Computed values

crystal, space group, case, functional, remark, result, experimental value
PbC2O4, P-1, +1% biaxial strain in the (001) plane, r2SCAN+rVV10, -, theoretical energy gap 3.07 eV, -
GdPr2Ni6Zn9, P6/mmm, -, PBE+U, -, unit cell dimension a 8.965 angstrom; cell parameter along the c axis 4.182 angstrom, -
Cu₂AlGaO₄, P3̄1m, -, MACE-MPA-0 (machine-learned potential), -, Voigt–Reuss–Hill shear modulus 62.28 GPa; aggregate Young's modulus Y (VRH) 163.8 GPa; ω_max(Γ) of the simulation cell 707.4 cm^-1; energy relative to the P3̄m1 ordering 0.449 meV/atom, -
Sr2CrN3, P-1, -, DFT (r2SCAN), doubtful, hole effective mass mh* harmonically averaged over directions 1.971 m0, -
CuAu-ordered Al₀.₅Ga₀.₅As, P4̄m2, -, GFN1-xTB (tight binding), -, V/N 22.8 Å³ per atom, -
LuScTa2Se8, Cm, +1.5% biaxial strain in the (010) plane, DFT (PBE), -, distance from selenium to the furthest atom in its first coordination sphere 2.912 angstrom; εzz (z normal to the (010) plane) -0.922 %, -
YLuAl₂O₆, I4̄2m, constrained to the LaLuAl₂O₆ lattice, DFT (r2SCAN), -, theoretical smallest direct gap 4.266 eV, -
ordered Sn₀.₅Si₀.₅C, P4̄m2, under biaxial strain of +0.8% in the (001) plane, DFT (PBE), -, theoretical smallest direct gap 1.988 eV, -
HfW₂MoN₄, P3m1, "+1.5% shear, axes [11̄00] and [112̄0]", DFT (PBE), -, average nearest-neighbor distance 2.195 angstrom; minimum first-shell distance around Hf 2.260 angstrom; distance from hafnium to the furthest atom in its first coordination sphere 2.283 angstrom, -
NiSi, P2₁3, constrained to the RuSi lattice, DFT (PBE), -, Poisson's ratio νH in the Hill approximation 0.235; isotropic aggregate VP 3.663 km/s; vt (polycrystal) 2.156 km/s; Debye temperature from elastic wave velocities 300.4 K, "unstrained NiSi (Pnma): Debye temperature 497 K (single crystal, calorimetric, T^3 term of the low-temperature specific heat)"
Zn₅SSe₂Te₂, Imm2, under uniaxial strain of -1.6% in the [100] direction, DFT (r2SCAN), -, "hole effective mass mh* harmonically averaged over directions 0.279 m0; strain-induced change in total energy 1.670 meV/atom; σ (uniaxial, tension positive) -1.328 GPa", -
Mn₂VPb₂O₈, P2₁/m, -, PBE+U, -, E_f -1.80 eV/atom, -